AlOBr (Pca21) / r2SCAN+D4 / mean atomic volume: 20.1 Å³/atom
Ta2FeB2 (P4/mbm) / GGA-PBE / mean atomic volume: 11.3 Å³/atom
Er3Pd2Al3Ge (P-62m) / GGA-PBE / mean atomic volume: 20.0 Å³/atom
BeFe2O4 (Fd-3m) / r2SCAN+U / mean atomic volume: 9.4 Å³/atom
Cs4TiTe4 (P-421c) / GGA-PBE / mean atomic volume: 52.2 Å³/atom
ErPd2In (Fm-3m) / GGA-PBE / mean atomic volume: 19.3 Å³/atom; vs measured: volume 18.63 Å³/atom (diffraction)
InPaO4 (I41/a) / r²SCAN / mean atomic volume: 12.8 Å³/atom
ThNI (P4/nmm) / r²SCAN / mean atomic volume: 27.4 Å³/atom